CdI2-type NiO₂, mobile electrons | r²SCAN+U + spin-orbit coupling (remark: The undoped crystal's own electrons and holes change the coefficient by 10 μV/K or more up to 10¹⁸ per cm³ at 900 K, and the second set's often at heavier doping and lower temperature too. Those values hang on the gap, and on giving electrons and holes the same relaxation time. HSE06 gives these bands a gap of 2.48 eV) | Seebeck coefficient at 300 K (doping 1e+18 per cm³) -633 μV/K | Seebeck coefficient at 300 K (doping 1e+19 per cm³) -436 μV/K | Seebeck coefficient at 300 K (doping 1e+20 per cm³) -243 μV/K | Seebeck coefficient at 300 K (doping 1e+21 per cm³) -89 μV/K
Rb₂AgVS₄ (Fddd), temperature: 300 K | r²SCAN+rVV10 | lattice thermal conductivity (a) 0.56 W/(m K) | lattice thermal conductivity (b) 0.41 W/(m K) | lattice thermal conductivity (c) 0.39 W/(m K)
Cu₃PO₄ (P3̄m1) | DFT (r2SCAN) | static permittivity 14.4
BaV₂O₆ (C2/m), mobile electrons | HSE06 + spin-orbit coupling (remark: The electrons are so heavy that they may hop rather than move in bands, which the calculation assumes) | Seebeck coefficient at 300 K (doping 1e+18 per cm³) -856 μV/K | Seebeck coefficient at 300 K (doping 1e+19 per cm³) -658 μV/K | Seebeck coefficient at 300 K (doping 1e+20 per cm³) -460 μV/K | Seebeck coefficient at 300 K (doping 1e+21 per cm³) -262 μV/K
Ge3SeS2 (P21/m) | HSE06 + spin-orbit coupling | undoped Seebeck coefficient (600 K) -410 μV/K | undoped Seebeck coefficient (900 K) -278 μV/K
GdCu₂O₄ (C2/c) | DFT (r2SCAN) | mean on site force constant (Gd) 197 N/m | mean on site force constant (Cu) 312 N/m | mean on site force constant (O) 196 N/m
MnCoGe (Pnma), at 300 K | DFT (r2SCAN) (remark: metallic, and in good metals electrons carry most of the heat; the lattice part leaves out scattering by electrons, so may be too high) | electronic thermal conductivity by Wiedemann Franz at 300 K (PBEsol) 22 W/(m K) | lattice thermal conductivity (a) 4.6 W/(m K) | lattice thermal conductivity (b) 6.0 W/(m K) | lattice thermal conductivity (c) 6.6 W/(m K)
Y₃In₃ZrSe₈ (R3̄m) | HSE06 + spin-orbit coupling | undoped conductivity over relaxation time (300 K) 0.00017 ×10¹⁸ per Ω m s | undoped conductivity over relaxation time (600 K) 0.046 ×10¹⁸ per Ω m s | undoped conductivity over relaxation time (900 K) 0.37 ×10¹⁸ per Ω m s
RbCd(CO3)F (P-6m2) | DFT (r2SCAN) | volume 14.6 Å³/atom; vs experiment: RbCd(CO3)F (P-6c2): volume = 15.23 Å³/atom (293 K, diffraction)
Ba₃Dy₂O₅Cl₂ (I4/mmm) | hybrid DFT (HSE06) | electronic permittivity 3.49 | refractive index 1.87 | birefringence 0.015 | reflectance below the gap 0.092 | electronic polarisability 26.4 Å³ per formula unit
La₃Ta₂N₅S₂ (I4/mmm) | DFT (r2SCAN) (remark: has imaginary modes) | most imaginary phonon frequency -149 cm-1 | highest phonon frequency 979 cm-1 | highest longitudinal phonon frequency at gamma 979 cm-1
Sr₃MnN₃ (P6₃/m) | DFT (r2SCAN) | mean on site force constant (Sr) 91 N/m | mean on site force constant (Mn) 347 N/m | mean on site force constant (N) 135 N/m